DFT results

With B3LYP, we obtain for perovskite MgNi3C an atomic volume of 11 Å³/atom.
With r²SCAN+D3, we obtain for cesium erbium zinc selenide (CsErZnSe3) (space group Cmcm, no. 63) an atomic volume of 29 Å³/atom. Experimentally, it has a volume of 29.45 Å³/atom (153 K, diffraction).
With MS2, we obtain for K3Ta2AsS11 (space group Cc, no. 9) an atomic volume of 26 Å³/atom. As measured, it has a volume of 24.22 Å³/atom (100 K, diffraction).
With AM05, we obtain for ZrIr (space group Pm-3m) an atomic volume of 17 Å³/atom. In experiments on it, the volume is 18.26 Å³/atom (diffraction).